compound  symmetry  case  method  remark  result  lab value
MgGeP2O8  C2/m  -  PBEsol  -  me* 0.57 m_0  -
InCo3C  Pm-3m  -  r²SCAN+rVV10  doubtful: a missing or small moment may come from starting with too little spin, or none  density of states N(E) averaged over approximately EF ± 0.4 eV 0.789 states/eV per atom  -
Ca2La4SrBaO10  I422  -  r2SCAN  -  theoretical band-gap energy 3.49 eV  -
BaGaH5  F-43m  -  r2SCAN  -  heat of formation -0.32 eV per atom  -
NaCl-type gallium mononitride  -  (110) in-plane biaxial strain of +3%  PBEsol  -  average volume per atom 9.9 Å3/atom  unstrained GaN (P63mc): volume 11.52 Å³/atom (diffraction)
AgScBaS2Se  Cmcm  -  PBEsol  -  lowest zone-center optical phonon frequency (negative if imaginary) 38.49 1/cm  -
chalcopyrite AgInS2  I-42d  -  CHGNet 0.3.0 (machine-learned potential)  without LO-TO splitting  highest Γ-point phonon frequency 241 1/cm  -
ordered Hf0.5Ti0.5Al3  P-6m2  -  HSE06  -  theoretical band-gap energy 0.00 eV  -
InCuMg2Se4  I-42m  constrained to the Mg2CuGaSe4 lattice  GW (G0W0@HSE06)  -  theoretical min. direct gap 2.179 eV  -
ZnAgIn2Ba  I4mm  -  HSE06  -  density of states N(E) averaged over approximately EF ± 0.2 eV 0.448 states/eV per atom  -
FeSi-type ruthenium monosilicide  -  (111) in-plane biaxial strain of -2%  r2SCAN  -  lowest zone-center optical phonon frequency (negative if imaginary) 168.5 1/cm  -
SnCuRhZr  F-43m  -  rMS-RPBEl  doubtful: it includes the strain energy of another functional's geometry  heat of formation -0.60 eV per atom  -